Computed values

Crystal  Space group  System  Functional  Remark  Result  measured
trigonal CdAs$_{2}$O$_{6}$  #162  +1.5% biaxial strain in the (0001) plane, other dimensions held  PBEsol  -  energy difference ΔE with respect to the unstrained lattice 6.412 meV atom⁻¹; average of the two in-plane principal stresses (tension taken as positive) 6.474 GPa  -
hexagonal TiO$_{2}$  #180  -  PBE  -  theoretical minimum direct band gap 3.436 eV  TiO2 (anatase, I41/amd): smallest direct gap = 3.5 eV
trigonal ordered Cs$_{0.5}$K$_{0.5}$Br  #164  -  PBEsol  -  unit cell dimension a 4.725 Å; c-axis lattice parameter 8.398 Å; crystal density 3.394 g/cc; mean nearest-neighbor separation 3.386 Å; distance from potassium to the closest atom in its first coordination shell 3.326 Å; longest K bond length in the first coordination shell 3.326 Å  -
tetragonal NaLaTi$_{2}$O$_{6}$  #121  -1.2% biaxial strain in the (100) plane  SevenNet-l3i5+D3(BJ) (machine-learned potential)  -  energy difference ΔE with respect to the unstrained lattice 3.643 meV atom⁻¹; average of the two in-plane principal stresses (tension taken as positive) -4.305 GPa  -
orthorhombic CoNi$_{3}$  #65  -1% biaxial strain in the (001) plane  PBEsol  -  unit cell dimension a 4.844 Å; unit-cell parameter b 6.890 Å; c-axis lattice parameter 2.456 Å; crystal density 9.520 g/cc; mean nearest-neighbor separation 2.422 Å; distance from cobalt to the closest atom in its first coordination shell 2.422 Å  -
trigonal Li$_{6}$In$_{5}$Sn  #156  -  PBE  -  atomic volume 21.2 Å³/atom  -
Bi2FeGaO6  R3  -  PBE+U  -  hole eff. mass (directional harmonic avg.) 1.744 m_e; highest spin moment of any atom 4.139 μB  -
C14 Laves phase TiFe$_{2}$  -  +1.2% uniaxial strain along [0001]  SevenNet-l3i5 (machine-learned potential)  -  atomic volume 12.6 Å³/atom  unstrained TiFe2 (P63/mmc): volume = 12.89 Å³/atom (diffraction)
zinc-blende MnN  F-43m  -2% biaxial strain in the (110) plane  PBEsol  -  lowest optical phonon frequency at Γ (imaginary shown as negative) 508.3 1/cm  -
monoclinic ScIn$_{4}$GaN$_{6}$  #12  -1.6% biaxial strain in the (001) plane  PBEsol  -  atomic volume 11.7 Å³/atom  -
tetragonal InAl$_{2}$NP$_{2}$  #119  -  PBE  doubtful: the gap is so narrow that the bands may be inverted  electron effective mass m* 0.07 m_e  -
cubic NbRuSb  #216  on the lattice of NbCoSb  LDA  without LO-TO splitting  top zone-centre optical mode 298 1/cm  -
tetragonal Cu$_{10}$Hg$_{2}$Sb$_{4}$S$_{13}$  #121  -  PBEsol  -  atomic volume 19.4 Å³/atom  -
2H delafossite AuAlO$_{2}$  -  -  HSE06@PBE  -  theoretical minimum direct band gap 2.451 eV  -
rhombohedral HfTi$_{3}$VN$_{5}$  #160  -  PBE  -  density of electronic states g(E) within roughly 0.2 eV on either side of the Fermi level 0.497 states/eV per atom  -
monoclinic NiAl$_{2}$  #11  +2.25% shear strain between [100] and [010]  PET-OMat-S (machine-learned potential)  -  energy difference ΔE with respect to the unstrained lattice 0.626 meV atom⁻¹; shear component of the stress tensor 0.661 GPa  -